DFT-PBE run on Ga in Cmce finished: cell length a = 4.626 Å, b lattice parameter = 7.759 Å, c-axis lattice parameter = 4.576 Å, volumetric mass density = 5.639 g/cm^3, average nearest-neighbor distance ⟨dNN⟩ = 2.541 Å, closest atom–atom distance = 2.541 Å; vs expt.: a = 4.511, b = 7.645, c = 4.517 Å (diffraction, on the paper's own axes), density = 5.9 g/cm³ (298 K, rounded value)
DFT (r2SCAN) run on CuAl₂ in P3̄m1, Cu-site Fe (FeCu), 1/9 substitution finished: cell length a = 2.814 Å, c-axis lattice parameter = 6.215 Å, average bond length at the dopant site (12 nearest neighbors) = 2.686 Å, change in cell volume per atom = -0.444 %
DFT-PBEsol run on AlIn₂N₃ in P3m1, Al-site Pb (PbAl), 1/4 substitution finished: cell length a = 3.443 Å, c-axis lattice parameter = 8.423 Å, average bond length at the dopant site (4 nearest neighbors) = 2.280 Å, change in cell volume per atom = 4.690 %
PBE+D3(BJ) run on BiSbTe₃ in R3m finished: cell length a = 4.323 Å, c-axis lattice parameter = 29.97 Å, volumetric mass density = 7.330 g/cm^3, average nearest-neighbor distance ⟨dNN⟩ = 3.058 Å, average interlayer spacing = 9.989 Å